DFT results

Compound & Space group & Case & Method & Remark & Result & experiment \\
\hline
FrCdCl3 & Pm-3m & +0.75% shear strain between [110] and [001] & DFT-PBEsol & - & lowest Γ-point phonon frequency excluding acoustic modes (imaginary reported as negative) 45.24 cm-1; mean electronic dielectric constant ε∞ 3.695; long-wavelength index of refraction (isotropic average) 1.922 & - \\
In2Al4P3As3 & #156 & - & DFT-PBEsol & - & lowest Γ-point phonon frequency excluding acoustic modes (imaginary reported as negative) 34.65 cm-1 & - \\
1T-tin(IV) selenide & - & - & rVV10 & - & average volume per atom 27 Å³ per atom & volume = 25.73 Å³/atom (diffraction) \\
MoPt & #123 & - & r2SCAN+rVV10 & - & average volume per atom 15 Å³ per atom & - \\
TaNb2CN2 & #8 & - & DFT (r2SCAN) & - & cell length a 7.722 Å; lattice constant b 2.983 Å; cell length c 5.899 Å; ρ 10.21 g/cc; average nearest-neighbor distance 2.232 Å; conventional-cell β 103.0 degrees & - \\
KRbNaInF6 & #216 & - & PBEsol+D3 & - & Debye temperature (elastic) 335.9 K & - \\
NbNi2 & #71 & +3.6% biaxial strain in the (001) plane & LDA+SOC & - & electronic density of states near the Fermi level (within about 0.2 eV) 0.754 states/eV per atom; mean Fermi velocity ⟨vF⟩ 3.434 10⁵ m/s & - \\
AlB4N4P & #160 & - & hybrid DFT (HSE06) & - & calculated band gap 0.4 eV & - \\
B6N2P2SbAs & P1 & - & DFT (r2SCAN) & - & lowest Γ-point phonon frequency excluding acoustic modes (imaginary reported as negative) 162.6 cm-1 & - \\
LiAgZnSiSe3Te & P1 & - & DFT-PBEsol & - & electron band mass 0.16 m_0 & - \\
BaPdGe3 & #107 & at 1 GPa & DFT (r2SCAN) & without LO-TO splitting & ω_max(Γ) 206 cm-1 & - \\
AgCuZnGeTe4 & #82 & -1.5% biaxial strain in the (001) plane & DFT (r2SCAN) & without LO-TO splitting & ω_max(Γ) 223 cm-1 & - \\